First-principles data

1. divanadium hydride (C222, No. 21), -1.6% (100) biaxial strain: DFT-PBE calculated band gap 0.00 eV [lab value: unstrained VH0.5 (alloy): band gap = 0 eV (a metal, no gap)]
2. Pb3CdS4 (Pmmm): DFT-r2SCAN lattice constant a 4.110 Å, lattice constant b 5.889 Å, lattice constant c 8.289 Å, density 7.136 g/cm³, mean distance to the nearest neighbour 2.861 Å, shortest distance from Cd to its first shell of neighbours 2.785 Å
3. Mo2WTaAs4 (Pmm2, No. 25): DFT-PBE density of states within about 0.2 eV of the Fermi level 0.530 states/eV per atom
4. Pb2SbNbO6 (Amm2, No. 38), (001) biaxial strain, ε_∥ = +2.4%, ε_⊥ = 0: DFT-r2SCAN calculated smallest direct gap 1.190 eV
5. magnesium peroxide (R-3m, No. 166): HSE06@PBE calculated band gap 4.57 eV [lab value: MgO2 (Pa-3): optical gap = 4.41 eV (nanostructure, UV-Vis absorption)]
6. cubic SZO (Pm-3m, No. 221): GW (G₀W₀@PBE) calculated smallest direct gap 5.273 eV
7. NbScBa2O6 (Pmm2, No. 25): DFT-PBEsol (remark: doubtful) mean electron mass 0.91 electron masses
8. TiSiO4 (P2), -1.6% uniaxial strain along [010]: SevenNet-l3i5+D3(BJ) (machine-learned potential) volume 15.1 Å³ per atom
9. ordered Sb1.5P0.5As2Ga (R3m, No. 160): PBE+D3(BJ) (remark: doubtful: the cells may differ in a second way, such as a distortion that only some of them made, so their differences needn't come from the stated change) volume 24.0 Å³ per atom
10. Ga2CoFe (P4/mmm, No. 123), uniaxially strained by -3.6% along [110]: WC density of states within about 0.2 eV of the Fermi level 0.736 states/eV per atom, mean Fermi velocity 2.685 10⁵ m/s, spin polarisation near the Fermi level -49.88 %, largest spin moment on one atom 0.476 μB
11. tetragonal bismuth oxide bromide (P4/nmm, No. 129), +1.6% (001) biaxial strain: HSE06@PBE calculated smallest direct gap 3.069 eV [lab value: unstrained BiOBr (P4/nmm): smallest direct gap = 3.0 eV (293 K, optical absorption)]
12. Re2CuAl (Pmmm): DFT-PBEsol volume 13.8 Å³ per atom
13. SnSrF4 (P21, No. 4): mBJ hole mass (harmonic mean over directions) 2.132 m_e
14. WSeTe (P63mc), +2% uniaxial strain along [11-20], other dimensions held: TASK calculated band gap 0.99 eV
15. VCrO3 (R32, No. 155), -2% (0001) biaxial strain: MACE-MPA-0 (machine-learned potential) volume 10.3 Å³ per atom
16. SrCaZr2O6 (Imm2): LAK (remark: doubtful: it includes the strain energy of another functional's geometry) energy of formation -3.61 eV per atom
17. GaAlO3 (R32): PBE+SOC calculated smallest direct gap 3.896 eV [lab value: GaAlO3 (alloy, R-3c): band gap = 6.45 eV (film, XPS energy-loss onset)]
18. Ga2NiTa (I4/mmm, No. 139): DFT-PBEsol energy of formation -0.02 eV per atom
19. NbTaO5 (P2/m, No. 10), [001], [010] shear strain component = +0.75%: DFT-PBEsol mean electron mass 0.66 electron masses
20. scandium aluminate perovskite, -2.4% (001) biaxial strain: rigid-ion Morse (force field) volume 9.2 Å³ per atom [lab value: unstrained ScAlO3 (Pnma): volume = 9.30 Å³/atom (293 K, diffraction)]
21. ordered PtGe0.25Si0.75 (Pm, No. 6): DFT-PBEsol lattice constant a 5.628 Å, lattice constant b 3.623 Å, lattice constant c 5.971 Å, density 12.78 g/cm³, mean distance to the nearest neighbour 2.431 Å, β of the conventional cell 90.17 °
22. NbMo3Se8 (P-6m2): DFT-r2SCAN density of states within about 0.4 eV of the Fermi level 0.207 states/eV per atom
23. PbZrBr6, sheet, +1.5% biaxial strain in its plane: DFT-r2SCAN energy relative to the unstrained cell 1.228 meV/atom, mean in-plane stress, positive in tension 0.255 N/m
24. In3P2As (Pmm2, No. 25): PET-MAD-S 1.6 (machine-learned potential) volume 26.6 Å³ per atom